- Ca2BN2Cl (#166): hybrid DFT (HSE06) computed least direct gap 4.58 eV [experiment: Ca2BN2Cl (Pnma): band gap 3.99 eV (powder, diffuse reflectance)]
- KPb2F5 (P21/c): DFT (r2SCAN) computed least direct gap 4.76 eV
- WGdN3 (#33): hybrid DFT (HSE06) computed least direct gap 2.08 eV
- In2MgI4 (#135): hybrid DFT (HSE06) computed least direct gap 2.70 eV
- Tl2Ni2S3O12 langbeinite: r2SCAN+U computed least direct gap 4.10 eV
- Bi2NiO6 (Pbcn): hybrid DFT (HSE06) computed least direct gap 0.44 eV
- Ti3GeO8 (#3): hybrid DFT (HSE06) computed least direct gap 4.09 eV, computed band gap with spin-orbit coupling 3.77 eV, density 4.84 g/cm³, energy above competing phases 43 meV/atom
- AlGaIn2Se4 (#156): DFT (r2SCAN) computed least direct gap 1.27 eV
- NbMoO4 (P2/c): r2SCAN+U computed least direct gap 2.15 eV
- PtIr4OsTa3Y3Sb6 (#25): DFT (r2SCAN) computed least direct gap 1.35 eV
- PtRb6Ge2O2S6 (#2): rev-vdW-DF2 computed least direct gap 2.05 eV
- Bi3La5O8Se4 (#38): hybrid DFT (HSE06) computed least direct gap 3.06 eV, density 7.45 g/cm³
- PtMgS3 (#148): hybrid DFT (HSE06) computed least direct gap 2.26 eV
- Li3LaI6 (C2/m): hybrid DFT (HSE06) computed least direct gap 4.09 eV
- V2TiCr2O10 (#102): r2SCAN+U computed least direct gap 0.87 eV
- BeSeO4 (beryllium selenate) (#152): hybrid DFT (HSE06) computed least direct gap 6.40 eV, computed band gap with spin-orbit coupling 6.27 eV
- MgB7 (magnesium heptaboride) (#74): hybrid DFT (HSE06) computed least direct gap 2.47 eV
- Li2O (Fm-3m): DFT (r2SCAN) computed least direct gap 6.21 eV
- LuTaO4 (I41/a): hybrid DFT (HSE06) computed least direct gap 6.14 eV, computed band gap with spin-orbit coupling 6.02 eV
- BiScO3 (bismuth scandate) (#161): hybrid DFT (HSE06) computed least direct gap 4.36 eV, computed band gap with spin-orbit coupling 3.83 eV
- AlGaB2O6 (#15): hybrid DFT (HSE06) computed least direct gap 7.21 eV
- AuSi2As2P (#36): HSEsol computed least direct gap 1.45 eV, computed band gap with spin-orbit coupling 1.01 eV, density 5.88 g/cm³, energy above competing phases 62 meV/atom
- AuGaTe2 (I-42d): hybrid DFT (HSE06) computed least direct gap 0.23 eV, density 7.20 g/cm³, energy above competing phases 13 meV/atom
- AlNa6As3 (#176): hybrid DFT (HSE06) computed least direct gap 1.38 eV